{"formula": "As2 Ga3 Sb1", "sg": "P3m1", "case": "sulfur substitutional on arsenic (site 1 of 2), 1-in-8 replacement", "xc": "r2SCAN", "lattice constant a [Å]": 4.147, "lattice constant c [Å]": 10.05, "mean distance from the doped site to its 4 nearest neighbours [Å]": 2.519, "change in volume per atom [%]": 0.603}
{"formula": "HfTiO4", "sg": "Pmc21", "xc": "r2SCAN", "lattice constant a [Å]": 3.861, "lattice constant b [Å]": 9.328, "lattice constant c [Å]": 6.136}
{"formula": "Au1 Cu1 Sn2", "sg": "P-3m1", "xc": "PBEsol", "lattice constant a [Å]": 4.233, "lattice constant c [Å]": 5.235, "density [g/cm³]": 10.18, "mean distance to the nearest neighbour [Å]": 2.669, "mean distance from Sn to its 6 nearest neighbours [Å]": 2.774, "lab value": "a = 4.26, c = 5.269 Å (single crystal, X-ray diffraction)"}
{"formula": "n = 3 Ruddlesden–Popper Sr4Ti3O10", "case": "nitrogen substitutional on oxygen (site 1 of 4), 10% N-doped", "xc": "PBEsol", "lattice constant a [Å]": 3.900, "lattice constant c [Å]": 28.09, "mean distance from the doped site to its 2 nearest neighbours [Å]": 1.952, "change in volume per atom [%]": 0.836}
{"formula": "vacancy-ordered double perovskite Cs2TeCl6", "sg": "Fm-3m", "xc": "PBEsol", "lattice constant a [Å]": 10.43, "density [g/cm³]": 3.552, "mean distance to the nearest neighbour [Å]": 2.798, "mean distance from Cl to its nearest neighbour [Å]": 2.545, "lab value": "a = 10.445 Å, density 3.51 g/cm³ (cubic)"}
{"formula": "Pt1 Se1 Te1", "sg": "P3m1", "case": "rhodium substitutional on platinum, 1-in-9 replacement", "xc": "r2SCAN+D3(BJ)", "lattice constant a [Å]": 3.895, "lattice constant c [Å]": 5.114, "mean distance from the doped site to its 6 nearest neighbours [Å]": 2.572, "change in volume per atom [%]": -0.394}
{"formula": "Ge1 Hf1 O7 Y2", "sg": "Cm", "xc": "PBEsol", "lattice constant a [Å]": 6.857, "lattice constant b [Å]": 9.258, "lattice constant c [Å]": 5.270, "density [g/cm³]": 5.474, "mean distance to the nearest neighbour [Å]": 1.908, "β of the conventional cell [°]": 101.2}
{"formula": "Mo1 Pd1 S6 Ti1", "sg": "Cm", "case": "selenium substitutional on sulfur (site 4 of 6), 1-in-18 replacement", "xc": "r2SCAN+D3(BJ)", "lattice constant a [Å]": 11.68, "lattice constant b [Å]": 3.177, "lattice constant c [Å]": 9.781, "mean distance from the doped site to its 3 nearest neighbours [Å]": 2.626, "change in volume per atom [%]": 0.787}
{"formula": "Ag1 Co1", "sg": "R-3m", "case": "nickel substitutional on silver, 1-in-16 replacement", "xc": "PBEsol", "lattice constant a [Å]": 2.661, "lattice constant c [Å]": 13.23, "mean distance from the doped site to its 12 nearest neighbours [Å]": 2.601, "change in volume per atom [%]": -1.490}
{"formula": "Ni1 P1", "sg": "Pbca", "xc": "PBEsol", "lattice constant a [Å]": 4.795, "lattice constant b [Å]": 6.876, "lattice constant c [Å]": 5.947, "density [g/cm³]": 6.075, "mean distance to the nearest neighbour [Å]": 2.220, "shortest distance between two atoms [Å]": 2.220, "lab value": "a = 4.881, b = 6.89, c = 6.05 Å (diffraction, on the paper's own axes)"}
{"formula": "InGaSb2", "sg": "Cm", "xc": "PBEsol", "lattice constant a [Å]": 6.440, "lattice constant b [Å]": 5.654, "lattice constant c [Å]": 10.90, "density [g/cm³]": 7.166, "mean distance to the nearest neighbour [Å]": 2.887, "β of the conventional cell [°]": 92.31}
{"formula": "Mo1 S4 W1", "sg": "R3m", "case": "vanadium substitutional on molybdenum, 1-in-4 replacement", "xc": "PBE+D3(BJ)", "lattice constant a [Å]": 3.162, "lattice constant c [Å]": 35.37, "mean distance from the doped site to its 6 nearest neighbours [Å]": 2.344, "change in volume per atom [%]": -1.544}